TaV2S5Se in #156 was studied in rVV10, where its bulk elastic modulus equals 50 GPa.

Within DFT (PBEsol), LaZrSi3 in #194 is found to have a bulk elastic modulus of 105 GPa.

Within LAK, CsMgBiBr6 in #149 is found to have a mean atomic volume of 40.5 Å³/atom.

Within PET-OMat-S (machine-learned potential), tungsten diarsenide in #181 (at the lattice parameters of TaAs2) (remark: without LO-TO splitting) is found to have an ω_max(Γ) of 203 cm-1.

Within r²SCAN+D3(BJ), 3R-molybdenum(IV) selenide (uniaxial strain ∥ [1-100]: +1%) (remark: without LO-TO splitting) is found to have an ω_max(Γ) of 353 cm-1. In the lab, MoSe2 (2H, P63/mmc) shows a highest zone-centre phonon of 353 cm⁻¹ (few layers, film, 2 layers, 300 K, confocal Raman).

ZnZr3 in #25 was studied in r²SCAN+SOC (remark: doubtful: the average over energy may be far from the value at the Fermi level itself, and can even change the other way), where its DOS within ~0.2 eV of EF equals 0.983 states/eV per atom.

Within r²SCAN+D3(BJ), ScBi3Se4Te2 in #8 is found to have a harmonic average of the effective mass of holes over crystal directions of 0.631 m_e.

PbSi5C6 in P31m was studied in r2SCAN meta-GGA, where its harmonic average of the effective mass of holes over crystal directions equals 0.620 m_e.